Simulation summary

According to r²SCAN, Ag3AuSe2 (space group R32, #155) (uniaxial [11-20] strain of +2%) has a computed electronic band gap of 0.19 eV. Experimentally, unstrained Ag3AuSe2 (I4132) has a band gap of 0.9 eV (powder, diffuse reflectance).
According to DFT-LDA, Zn2SnTe2Se2 (space group P2) has a computed electronic band gap of 0.00 eV.
At the HSE level, AlIn3 (space group P63/mmc) shows a computed electronic band gap of 0.00 eV.
According to GGA-PBEsol, Co2SbAsS2 (space group P21) (+1% uniaxial strain along [001]) has a computed electronic band gap of 0.44 eV.
According to r2SCAN+D3(BJ), VO2At (space group Cmcm, #63) (fixed TaO2At cell) has a computed electronic band gap of 0.00 eV.
At the DFT-LDA level, WTaRuNi (space group Pmmm, #47) (fixed WMoRuNi cell) shows a computed electronic band gap of 0.00 eV.
According to HSE, SrYAl3Ga (space group R3m, #160) has a computed electronic band gap of 0.00 eV.
At the HSE12s level, HfNbVN3 (space group Cm, #8) shows a computed electronic band gap of 0.00 eV.